O3-lithium chromium oxide; optB86b-vdW; total magnetic moment per atom 0.75 μ_B/atom
zirconium titanium nitride ZrTi2N3 (P4/nmm); DFT (r2SCAN); DOS near E_F (about ±0.4 eV) 0.391 states/eV per atom
SnGe4C (P3m1); GAM; average volume per atom 23.1 Å^3/atom
chalcopyrite cadmium germanium arsenide; DFT (PBEsol) (remark: without LO-TO splitting); highest-frequency Γ mode without LO–TO splitting 258 1/cm [experimental value: highest zone-centre phonon 274 cm⁻¹ (at room temperature, by Raman scattering, on a slice of an ingot)]
SnPt2Se6 (P-3m1), at 8 GPa; rVV10 (remark: without LO-TO splitting); highest-frequency Γ mode without LO–TO splitting 234 1/cm
ordered Si0.125Ge0.875 (I-42m); r²SCAN+rVV10+SOC; average volume per atom 22.2 Å^3/atom
Ru-Pd-Al compound Ru2PdAl3 (Cmmm); r²SCAN-L (remark: doubtful: it includes the strain energy of another functional's geometry); enthalpy of formation -0.82 eV/atom
scandium indium aluminum nitride Sc2InAlN4 (Cmmm); DFT-LDA (remark: doubtful); one-third of the trace of the high-frequency dielectric tensor 10.42; orientationally averaged refractive index in the long-wavelength limit 3.228
barium rhodium vanadium oxide Ba2RhVO6 (Fm-3m); DFT (r2SCAN) (remark: doubtful); m_e* 0.33 m_0
MgLuNO (Pmma); DFT (PBEsol) (remark: doubtful); static ε_r 30.9
MgZn2SSe2 (I-4m2), +3% biaxial strain in the (100) plane; hybrid DFT (HSE06); calculated direct band gap 2.658 eV
RbScGeCl6 (P312); DFT (r2SCAN); calculated electronic band gap 3.46 eV
wurtzite indium phosphide (P6_3mc), uniaxially strained by -0.75% along [1-100]; DFT (r2SCAN); elastic strain energy 0.410 meV atom⁻¹; σ (uniaxial, tension positive) -0.688 GPa
MgCdZn2Se2S2 (C2), -0.75% biaxial strain in the (001) plane; MACE-MPA-0 (machine-learned potential); elastic strain energy 0.629 meV atom⁻¹; mean in-plane normal stress in the tension-positive convention -0.560 GPa
hafnium tin sulfide Hf2Sn3S10 (P-3m1); DFT-LDA; hole effective mass m_h* harmonically averaged over directions 0.920 m_0
Hg2Be2STe3 (Pmm2); EV93; calculated electronic band gap 0.59 eV